orthorhombic BaCl2; HSE06@PBE; calculated band gap: 6.3 eV
Pb2SnSe3 (I4/mmm), under an applied pressure of 1 GPa; DFT-LDA; calculated band gap: 0.0 eV; vs lab value: Pb2SnSe3 (alloy, Fm-3m): band gap 0.1 eV (film, doped, 2 K, infrared Landau-level magneto-spectroscopy)
PdTeSe (P3m1); DFT-LDA; calculated band gap: 0.0 eV
Sr2Cl2BrI (R3m); HSE06@PBE; calculated band gap: 5.2 eV
AlB5N6 (P-6m2); HSE06@PBE; calculated band gap: 5.1 eV
K2AgAlCl6 (Fm-3m), biaxial ε∥ = +1.6%, (001) plane; DFT (PBE); calculated band gap: 2.1 eV
InGaP2 (P-4m2), lattice parameters set to InGaAs2 values; DFT (PBE) (remark: doubtful: the gap is so narrow that the bands may be crossed or inverted); calculated band gap: 0.0 eV; vs lab value: unstrained Ga0.5In0.5P (alloy, F-43m): band gap 1.98 eV
GaBNP (P3m1); GW (G0W0@PBE); calculated band gap: 1.4 eV
InTe (R3m); HSE06@PBE; calculated band gap: 0.7 eV; vs lab value: InTe (tetragonal TlSe-type, I4/mcm): band gap 0.4 eV (77 K, scanning tunnelling spectroscopy)
K3BiNb2O9 (P4mm), biaxial ε∥ = +1.2%, (001) plane; rSCAN; calculated band gap: 0.0 eV
Sn5GeSi10 (P2), biaxial ε∥ = +2%, (100) plane; HSE06 hybrid DFT; calculated band gap: 0.3 eV
InGaSb2 (P3m1), applied [1-100]–[0001] shear of +5.4%; r2SCAN meta-GGA; calculated band gap: 0.0 eV; vs lab value: unstrained Ga0.5In0.5Sb (alloy, F-43m): band gap 0.43 eV
Ge7C (P3m1), -1.6% biaxial strain in the (0001) plane; DFT (PBE); calculated band gap: 0.0 eV
cubic perovskite KSnI3 (Pm-3m), at 8 GPa; DFT-LDA; calculated band gap: 0.0 eV
KLaSn2O6 (P4/mmm), -3% uniaxial deformation along [001]; HSE06@PBE; calculated band gap: 3.4 eV
Ba2ZrTiO6 (Fm-3m); DFT (PBEsol); calculated band gap: 2.4 eV; vs lab value: Ba2ZrTiO6 (alloy, Pm-3m): band gap 3.3 eV (diffuse reflectance)
spinel Sn2SiN4; HSEsol; calculated band gap: 2.8 eV
WAsBr (P-6m2); rSCAN; calculated band gap: 0.0 eV
ThSi (P63/mmc), started as wurtzite; WC; calculated band gap: 0.0 eV
Ga2AlP2Sb (Imm2), -2.25% biaxial strain in the (001) plane; GLLB-SC; calculated band gap: 1.4 eV
BaTiV2O8 (I-4m2), at 3 GPa; DFT-LDA; calculated band gap: 1.4 eV
ScNbSi2 (Pmn2_1), biaxial ε∥ = +2.4%, (010) plane; mBJ; calculated band gap: 0.0 eV
MgGeO2 (P4mm), under an applied pressure of 3 GPa; HSE06@PBE; calculated band gap: 2.2 eV
SrSnBi2 (I4/mmm); BLYP (remark: doubtful: it relaxed to a cell whose proportions differ from the given one's by over 8%); calculated band gap: 0.0 eV
ZrGeO4 (P4/nbm); DFT (PBE); calculated band gap: 3.4 eV
WMoSeTe3 (P3m1), +0.5% biaxial strain in the (0001) plane; HSE06@PBE (remark: doubtful: the step to a band edge, which was taken from another method's bands, may not hold here); calculated band gap: 1.0 eV
B2 MnPd (Pm-3m), +1% uniaxial strain along [001]; LDA (VWN); calculated band gap: 0.0 eV; vs lab value: unstrained MnPd (P4/mmm): band gap 0 eV (metallic, no gap)
rock-salt ScSb (Fm-3m); revPBE; calculated band gap: 0.0 eV
WMoS2Te2 (P3m1), applied [1-100]–[0001] shear of +2.25%; DFT-LDA; calculated band gap: 0.0 eV
Ge3Si5 (Amm2), biaxially strained by +2% in the (100) plane, cell otherwise fixed; HSE06@PBE; calculated band gap: 0.9 eV
GaAlO3 (R3c); PBE+D3; calculated band gap: 3.6 eV; vs lab value: GaAlO3 (alloy, R-3c): band gap 6.45 eV (film, XPS energy-loss onset)
Cs2TeBr6 (Fm-3m), lattice parameters set to Cs2TeI6 values; HSE06 hybrid DFT; calculated band gap: 3.0 eV